When CdPbP2 (space group I-42d) is calculated with HSE06 hybrid DFT, the volume is 26.8 Å³/atom. We ran PET-OMat-S (machine-learned potential) on hexagonal lanthanum oxysulfide (space group P-3m1) and found that its volume is 19.9 Å³/atom. In the lab, it shows a volume of 19.70 Å³/atom (diffraction). When Au6AgIn3 (space group P2_1/m) is calculated with r2SCAN meta-GGA, the volume is 20.2 Å³/atom. We ran DFT (PBEsol) on Mo2Cr3Fe (space group R-3m) and found that its volume is 12.4 Å³/atom. We ran DFT (PBEsol) on Ba3BiAsS8 (space group P3m1) and found that its volume is 27.2 Å³/atom. We ran DFT (PBEsol) on Pb4Sn4Se2Te3S3 (space group Pm) and found that its volume is 29.0 Å³/atom. We ran r2SCAN meta-GGA on Hf2Ag7Au (space group Amm2) and found that its volume is 18.2 Å³/atom. We ran HSE06 hybrid DFT on KLiO (space group Cmce) and found that its volume is 14.7 Å³/atom.